DFT results

1T-platinum diselenide (#164), two-dimensional structure, 1 layer thick / r2SCAN+SOC / conduction band minimum below the vacuum level: 4.4 eV
In2BAlN4 (I-4), Zn substituting for In (site 2 of 2), 1 in 10 / r2SCAN (remark: doubtful) / M_tot per cell: 0.994 Bohr magnetons
orthorhombic TaW3Mo (#42), (010) slab, 4.5 Å slab / r2SCAN (remark: doubtful) / density of electronic states g(E) within roughly 0.2 eV on either side of the Fermi level: 1.127 states/eV per atom
orthorhombic RuCoCuAl3 (#38) / PET-OMat-S (machine-learned potential) / cell volume per atom: 13 Å³ per atom
hexagonal NaYPd10 (#191), neutral Pd vacancy defect (12-fold site), 36-atom host supercell, chemical potentials taken from the elemental phases / PBEsol / E_form: 1.1 eV
monoclinic YNbO4 (yttrium niobate) (#13), (001) slab, 10.5 Å slab / PBE (remark: doubtful: it includes the strain energy of another functional's geometry) / surface energy γ: 0.8 J/m²
monoclinic Ge2SeTe (#11), two-dimensional structure, 2L / LDA (remark: doubtful: the cells may differ in a second way, such as a distortion that only some of them made, so their differences needn't come from the stated change) / conduction band minimum below the vacuum level: 4.0 eV
orthorhombic TiSe (titanium monoselenide) (#62), (001) slab, 9.3 Å slab / PBE / density of electronic states g(E) within roughly 0.2 eV on either side of the Fermi level: 1.404 states/eV per atom
monoclinic GeSi7 (#12), substitutional In on the Si site (site 5 of 5), dopant: In, 7.14% / PBE / a-axis length: 15.66 Å / b: 7.844 Å / c: 5.616 Å / mean dopant-site bond length (CN = 4): 2.577 Å / change in average atomic volume: 3.720 %
TaNbSe2Te2 (P-6m2) / PBE+D3(BJ) / formation energy per atom: -0.6 eV atom⁻¹
monoclinic OsRuAs4 (#10), (110) slab, 5.3 Å slab / PBEsol / conduction band minimum below the vacuum level: 4.4 eV
trigonal Ti3Co3Ge2Si (#143), neutral Co antisite on the Ge site (next to 3 Co and 6 Ti), 27-atom host supercell, chemical potentials taken from the elemental phases / PBEsol / E_form: 1.8 eV
Ge (P-3m1), P substituting for Ge, under -2% of biaxial strain in the (0001) plane, 1 in 36 / PET-OMat-S (machine-learned potential) / ΔE_sub: 0.1 eV
wurtzite SiGe (P63mc), (11-20) surface, 7.9 Å film, hydrogen-capped / PBE / ionization potential: 4.8 eV
orthorhombic BiTaTe4 (#31), (100) slab, 5.8 Å slab / PBEsol / average distance from each atom to its closest neighbor: 2.737 Å / film thickness measured between the outermost atomic centers: 4.822 Å / minimum nearest-neighbour distance: 2.606 Å
InGa3As2Sb2 (P3m1), (11-20) surface, 8.6 Å film / r2SCAN / conduction band minimum below the vacuum level: 3.8 eV
trigonal InScN2 (#156), neutral In vacancy defect, cell size N_atoms = 36 / PBEsol / theoretical largest energy gap near the Fermi level: 1.007 eV / theoretical gap between the highest occupied and lowest unoccupied levels: 0.102 eV
hexagonal AlZr (#187) / vdW-DF / theoretical band gap E_g: 0.0 eV; vs measured: AlZr (Cmcm): band gap 0 eV (metallic, no gap)
TiMoTe4, substitutional Bi on the Ti site in a sheet, dopant: Bi, 25% / PBEsol / separation of the outermost nuclei along the surface normal: 4.513 Å / mean dopant-site bond length (CN = 8): 3.090 Å / per-atom area change ΔA/A_0: 2.142 %
tetragonal AlScGaN3 (#107), substitutional Cd on the Ga site, substitution level 1/5 / PBEsol / ΔE_sub: 2.9 eV
PtPdGe2 (Pmc21) / PBEsol / formation energy per atom: -0.5 eV atom⁻¹
CaF2-type PtGa2, substitutional Co on the Pt site, substitution level 1/8 / LDA (remark: doubtful) / density of electronic states g(E) within roughly 0.4 eV on either side of the Fermi level: 0.462 states/eV per atom
tetragonal FeCoNi (#107), (100) slab, 5.0 Å slab / PBE / average distance from each atom to its closest neighbor: 2.386 Å / film thickness measured between the outermost atomic centers: 3.604 Å / minimum nearest-neighbour distance: 2.303 Å
scheelite-type NaO4I, (001) slab, 5.7 Å slab / LDA / surface energy γ: 0.3 J/m²
B1 zirconium nitride / LDA / ν_VRH: 0.253 / longitudinal sound velocity v_l (polycrystalline): 8.217 km/s / polycrystalline transverse sound velocity: 4.724 km/s / elastic Debye temperature θ_D: 688.8 K; vs measured: Poisson's ratio 0.25, Debye temperature 515 K (calorimetric, heat capacity)
orthorhombic CrAs (chromium arsenide) (#62), (100) slab, 5.6 Å slab / LDA (remark: doubtful: the cells may differ in a second way, such as a distortion that only some of them made, so their differences needn't come from the stated change) / workfunction: 5.1 eV
tetragonal SrAg2Si2 (#139), (100) slab, 4.4 Å slab / vdW-DF-C09 (remark: doubtful: it includes the strain energy of another functional's geometry) / surface energy γ: 1.3 J/m²
1T-nickel ditelluride (#164), substitutional Pb on the Ni site, substitution level 1/9 / PBE (remark: doubtful: it includes the strain energy of another functional's geometry) / ΔE_sub: 1.8 eV
cubic ZrGe (zirconium monogermanide) (#225), (001) slab, 21.6 Å slab / PBEsol / theoretical band gap E_g: 0.0 eV; vs measured: bulk ZrGe (Pnma): band gap 0 eV (metallic, no gap)
Pb2SSe (R-3m), (11-20) surface, 10.8 Å film / PBE0@PBE / ionization potential: 5.2 eV
rhombohedral Li4Rh2HgSi (#160), substitutional In on the Si site, substitution level 1/4 / PBEsol / density of electronic states g(E) within roughly 0.4 eV on either side of the Fermi level: 0.365 states/eV per atom
monoclinic Pd2SeS3 (#7) / rev-vdW-DF2 (remark: doubtful: it relaxed to a cell whose proportions differ from the given one's by over 8%) / cell volume per atom: 19 Å³ per atom